Simulation summary

Te(0001) surface in #152, 11.9 Å thin film | r2SCAN+D3(BJ) | work function φ 5.61 eV [expt.: Te (P3121): work function = 4.95 eV]
Mg in Fm-3m, (311) surface, 8.1 Å film | r2SCAN+D4 | work function φ 3.69 eV [expt.: Mg (P63/mmc): work function = 3.67 eV (photoelectric)]
MoB₄(110) surface in #71, 5.1 Å thin film | rev-vdW-DF2 | work function φ 5.13 eV
Ti₂Cl₃Br₃, Sn on the Ti site (SnTi) in a sheet, 1/8 substitution | DFT (PBE) (remark: doubtful) | work function φ 5.26 eV
MoTaSe₂S₂, 2D sheet | DFT (PBEsol) (remark: doubtful) | work function φ 5.63 eV
4H(b)-TaSe₂, 2D sheet, 5-layer stack | DFT-LDA | work function φ 4.99 eV
NbFeO₄(010) surface in #65, 13.4 Å thin film | DFT (PBEsol) (remark: not the ground state) | work function φ 6.20 eV
FeLaSi(100) surface in #129, 8.1 Å thin film | DFT (r2SCAN) (remark: doubtful) | work function φ 3.15 eV [expt.: FeLaSi (P4/nmm): work function = 3.2 eV (powder)]
AuSn3 in P4/mmm, (110) surface, 6.3 Å film | DFT (PBEsol) | work function φ 4.19 eV
CuAl2-type NiZr₂(101) surface, 8.2 Å thin film | DFT (r2SCAN) | work function φ 3.51 eV
TaLi₂SbN₄(010) surface in #12, 7.7 Å thin film | DFT-LDA | work function φ 5.21 eV
NiPdSi₂(010) surface in #31, 10.7 Å thin film | DFT (PBE) | work function φ 4.71 eV
Cu₄NaSb₂(112̄0) surface in #166, 8.6 Å thin film | DFT (PBE) | work function φ 4.15 eV
BaSi2 in P6/mmm, (11-20) surface, 16.4 Å film | DFT (r2SCAN) | work function φ 3.08 eV
β-MoSi2 in P6222, (0001) surface, 6.6 Å film | rev-vdW-DF2 | work function φ 4.42 eV [expt.: MoSi2 (I4/mmm): work function = 4.5 eV]
NbP(110) surface in #109, 4.7 Å thin film | DFT (PBE) | work function φ 4.66 eV
Fe3Ni2, (110) film, about 8 Å thick ({321} on the underlying cubic axes), with Mn for the outermost Fe | DFT (PBEsol) | work function φ 4.34 eV
CoPd2Ni in Pmmm, (110) surface, 6.4 Å film | DFT-LDA (remark: doubtful: the cells may differ in a second way, such as a distortion that only some of them made, so their differences needn't come from the stated change) | work function φ 5.38 eV
PtRu₂(001) surface in #71, 4.1 Å thin film | DFT (PBE) | work function φ 4.25 eV
Mo₂Ti(010) surface in #69, 6.9 Å thin film | DFT (PBE) | work function φ 4.63 eV
Ti4CS in I-4m2, (100) surface, 6.7 Å film | DFT (PBE) | work function φ 3.50 eV
WMoO6 in Amm2, sheet, 2 layers | DFT (PBEsol) (remark: doubtful) | work function φ 7.99 eV
awaruite (FeNi₃), (111) surface plane, 6.0 Å thin film | DFT (PBEsol) | work function φ 5.18 eV
MoPt2-type Pt₂V(110) surface, 8.9 Å thin film | PW91+SOC | work function φ 5.17 eV